We ran r2SCAN on SrBe2N2 [P4/mbm] and found that its volume is 12.0 Å³/atom. In experiments on SrBe2N2 (I4/mcm), the volume is 11.93 Å³/atom (diffraction). When PbBa4Sb2 [I-42d] is calculated with r2SCAN, the volume is 42.6 Å³/atom.